Simulation summary

With r2SCAN meta-GGA, we obtain for ScTiGe4 [Amm2] a formation energy of -0.49 eV per atom. Calculations on CsTl4Br5 [C2/m] with r2SCAN+rVV10 yield a volume of 32.5 Å³ per atom. With r2SCAN+D4, we obtain for NSO3F3 [P1] a net magnetic moment of 0.00 μB per atom. Calculations on Zn5TeSe4 [I-4m2] with r2SCAN meta-GGA yield a density of 5.36 g/cm³, an energy above competing phases of 15 meV/atom and a cohesive energy of 2.75 eV/atom. With r2SCAN+rVV10, we obtain for Tl7Sb6S13 [R-3] a density of 6.40 g/cm³, an energy above competing phases of 33 meV/atom, a cohesive energy of 3.20 eV/atom and a states at Fermi level of 0.31 per eV per atom. With r2SCAN meta-GGA, we obtain for ZrOs2Si2 [I4/mmm] a net magnetic moment of 0.00 μB per atom. Calculations on Mn2SiON2 [Cmc21] with r2SCAN+rVV10 yield a formation energy of -1.28 eV per atom. Calculations on vacancy-ordered double perovskite Rb2PtCl6 with DFT (PBE) yield a formation energy of -1.28 eV per atom. Experimentally, it has a formation enthalpy of -1245.6 kJ/mol (298 K). Calculations on K2PtCl6-type Rb2HfCl6 with HSEsol yield a net magnetic moment of 0.00 μB per atom. With HSE06 hybrid DFT, we obtain for W3O4Cl8 [P1] a calculated band gap of 1.33 eV. Calculations on Gd2O2Te [I4/mmm] with r2SCAN+rVV10 yield a volume of 19.5 Å³ per atom. In the lab, it shows a volume of 19.67 Å³/atom (diffraction). Calculations on RbTaO3 [P4mm] with HSE06 hybrid DFT yield a calculated least direct gap of 4.87 eV. With r2SCAN meta-GGA, we obtain for BeHf4N5 [R3m] a density of 11.75 g/cm³, an energy above competing phases of 151 meV/atom, a cohesive energy of 6.96 eV/atom and a states at Fermi level of 0.23 per eV per atom. With r2SCAN+U, we obtain for CaLa2NiO6 [P21/c] a formation energy of -2.82 eV per atom. Calculations on UIrPtSi2 [P4/nmm] with r2SCAN meta-GGA yield a density of 13.14 g/cm³, a cohesive energy of 6.46 eV/atom and a states at Fermi level of 0.803 per eV per atom. Calculations on NeFeF3 [Pm-3m] with r2SCAN+U fit to orders, Monte Carlo yield a Néel temperature by the fit to orders of 445 K. With r2SCAN+rVV10, we obtain for CsTiCl3 [Cmcm] a largest atomic moment of 1.35 μB and a magnetisation of 0.00 T. Calculations on LiFeSnO4 [Pmc21] with r2SCAN+U yield a volume of 11.0 Å³ per atom. With r2SCAN+rVV10, we obtain for Ba5Sb4 [Cmce] a density of 5.32 g/cm³, an energy above competing phases of -38 meV/atom and a cohesive energy of 3.79 eV/atom. Measurements on Ba5Sb4 (Gd5Si4 type, Pnma) find a density of 5.37 g/cm³ (X-ray density, X-ray diffraction). With r2SCAN+U, we obtain for Mn4TiO8 [C2/m] a net magnetic moment of 0.00 μB per atom. Calculations on Th3Fe2Sb4 [I-42d] with the learned potential PET-OMATPES, at its own relaxed structure and not DFT's yield a volume in a learned potential, at its own relaxed structure of 25.24 Å³ per atom, a formation energy in a learned potential, at its own relaxed structures of -0.673 eV per atom and an energy above rivals in a learned potential, at its own relaxed structures of 195 meV per atom. With r2SCAN+U, we obtain for LiFeO2 [Pnnm] a volume of 8.7 Å³ per atom. Calculations on Cs2CaMoF6 [Fm-3m] with r2SCAN meta-GGA yield a volume of 17.6 Å³ per atom. With r2SCAN meta-GGA, we obtain for La3FeO6 [Cmc21] a volume of 15.8 Å³ per atom.